First-principles data

Formula  Space group  Method  Remark  Formation enthalpy [eV atom⁻¹]  observed
rutile chromium dioxide  #136  BLYP  -  -2.03  formation enthalpy -590 kJ/mol (298 K)
chalcopyrite TlCuSe₂  -  r2SCAN+D3  -  -0.28  formation enthalpy -97.2 kJ/mol, or -0.252 eV/atom (298 K, EMF)
NiCr2O4  Fd-3m  RPBE  -  -1.48  formation enthalpy -1375.7 kJ/mol (cubic, 298 K)
Tb3Fe5O12  Ia-3d  LAK  -  -2.65  -
NaH₃Se₂O₆ (sodium trihydrogen selenite)  #14  PBE  -  -1.03  formation enthalpy -1316.6 kJ/mol (single crystal, 298.15 K, solution/reaction calorimetry)
CuAl2-type Zr₂Ni  -  revTPSS  -  -0.33  formation enthalpy -112 kJ/mol (powder, calorimetry)
Ni₃Si (trinickel silicide)  #221  r2SCAN  -  -0.43  formation enthalpy -149 kJ/mol, or -0.386 eV/atom (298 K)
monoclinic Cu2GeS3  Cc  vdW-DF2  -  -0.39  formation enthalpy -213.7 kJ/mol (298 K, EMF)
CdI2-type manganese iodide  -  r2SCAN, corrected for spin-orbit coupling  -  -0.81  formation enthalpy -59.3 kcal/mol (298 K)
T′-neodymium cuprate  #139  r2SCAN+D3  -  -2.86  -
spherocobaltite (cobalt(II) carbonate)  -  vdW-DF2  -  -1.30  formation enthalpy -713 kJ/mol (298 K)
shandite-type Co₃Sn₂S₂  -  optB86b-vdW  -  -0.40  -
Nd₄InSbS₉  #96  SCAN  -  -1.78  -
hexagonal FeGe  P6/mmm  vdW-DF2  -  0.07  -
DyNiSb  #216  PBEsol  -  -0.95  -
211 MAX phase Nb₂AlC  -  r2SCAN+rVV10  -  -0.60  -
CsTbCdSe₃  #63  PBE0  -  -1.58  -
B2 MgAg  #221  rev-vdW-DF2  -  -0.25  formation enthalpy -37.6 kJ/mol, or -0.195 eV/atom (B2)
K₃GdF₆  #14  PBEsol  -  -3.29  -
rock salt NaCl  -  PET-OMATPES (a learned potential that was trained on r2SCAN), at its own relaxed structure and not DFT's  -  -2.10  formation enthalpy -411.2 kJ/mol (298 K, Kubaschewski thermochemical tables)
3R-zirconium dichloride  -  B3LYP  it relaxed far from the starting structure  -1.84  ZrCl2 (phase not stated): formation enthalpy -502 kJ/mol, or -1.734 eV/atom (298.15 K)
α-manganese(II) sulfide  #225  revPBE  -  -0.56  formation enthalpy -51.2 kcal/mol (α, 298 K)
LaRh  #63  HSE06  -  -0.87  formation enthalpy -113 kJ/mol (298 K, high temperature calorimetry)
Sc₅Sn₃  #193  optB88-vdW  -  -0.70  -
LiCrGe₂O₆  #14  vdW-DF3-opt2  -  -1.95  -
stibnite (antimony sulfide)  -  revPBE+D3  -  -0.35  formation enthalpy -141.8 kJ/mol, or -0.2939 eV/atom (298 K)
CrB-type scandium monosilicide  #63  optB86b-vdW  -  -0.87  -
Cu₂O(SO₄) (copper oxysulfate)  #12  PBE  -  -0.90  formation enthalpy -927.6 kJ/mol (298 K)
CsYTe₃O₈  #148  vdW-DF3-opt2  -  -1.85  -
NaH (sodium hydride)  #225  PET-MAD (a learned potential that was trained on r2SCAN), at its own relaxed structure and not DFT's  -  -0.28  formation enthalpy -56.9 kJ/mol (rock salt (B1), 298 K)
BeAlSiO4(OH)  P21/c  r2SCAN  -  -2.79  formation enthalpy -2533 kJ/mol (euclase, 298 K)
Mo₂BC (molybdenum borocarbide)  #63  HSE06  -  -0.28  -